Simulation summary

When the (11-20) surface of BAlP2 in R3m (3.5 Å film) is calculated with HSE06, the calculated E_g^dir is 2.393 eV.
Experimentally, bulk Cs2O (R-3m) has a smallest direct gap of 2.2 eV (powder, 4.2 K, optical absorption). We ran PBE0@PBE on a (112̄0)-oriented surface of Cs₂O (cesium monoxide) in R3̄m (d_slab = 12.8 Å) and found that its calculated E_g^dir is 2.582 eV.
Experimentally, bulk SnS2 (CdI2 type, P-3m1) has a smallest direct gap of 2.88 eV (single crystal, forbidden direct transitions, optical absorption). When a (001)-oriented surface of SnS₂ (tin(IV) sulfide) in Fd3̄m (d_slab = 5.2 Å) is calculated with HSE06, the calculated E_g^dir is 2.339 eV.
When the (11-20) surface of RbLiO in P63/mmc (6.8 Å film) is calculated with LDA, the calculated E_g^dir is 1.157 eV.
Experiment gives bulk MgSiAs2 (I-42d) a band gap of 1.83 eV. When chalcopyrite magnesium silicon arsenide (110) (d_slab = 10.5 Å) is calculated with HSE06@PBE, the calculated E_g^dir is 1.577 eV.
We ran PBE on TiGeO₄ (010) in Cmmm (d_slab = 9.6 Å) and found that its calculated E_g^dir is 0.651 eV.
When a two-dimensional structure of W₂Se₃S in Cm (number of layers: 1) is calculated with HSE06, the calculated E_g^dir is 2.248 eV.
As measured, bulk GeO2 (rutile, P42/mnm) has a band gap of 4.68 eV (10 K, optical absorption). We ran HSE06@PBE on rutile germanium oxide (100) (d_slab = 4.4 Å) and found that its calculated E_g^dir is 4.409 eV.
When a (101̄0)-oriented surface of LuF₃ (lutetium trifluoride) in P3̄m1 (d_slab = 13.4 Å) is calculated with PBEsol, the calculated E_g^dir is 6.603 eV.
We ran SCAN on a thin (100)-oriented layer of InGa₂P₂As (with a thickness of about 8 Å, orientation given in the ordered crystal's own axes) and found that its calculated E_g^dir is 1.626 eV.
We ran HSE06@PBE on the (010) surface of GaAl2P2As in Imm2 (11.7 Å film) and found that its calculated E_g^dir is 2.321 eV.
We ran HSE06@PBE on a two-dimensional structure of LiOH (anhydrous lithium hydroxide) in P4/nmm (5 layers thick) and found that its calculated E_g^dir is 5.503 eV.
When a sheet of Al2TeSe in R3m (1 layer) is calculated with HSE03, the calculated E_g^dir is 2.571 eV.
When the (001) surface of Ba2HfO4 in I4/mmm (13.5 Å film) is calculated with HSE06@PBE, the calculated E_g^dir is 4.137 eV.
When GeSnO₄ (001) in P2₁/c (d_slab = 5.1 Å) is calculated with HSE06@PBE, the calculated E_g^dir is 2.648 eV.
We ran PBE0@PBE on AlGaN₂ (112̄0) in P3m1 (d_slab = 6.3 Å) and found that its calculated E_g^dir is 4.257 eV.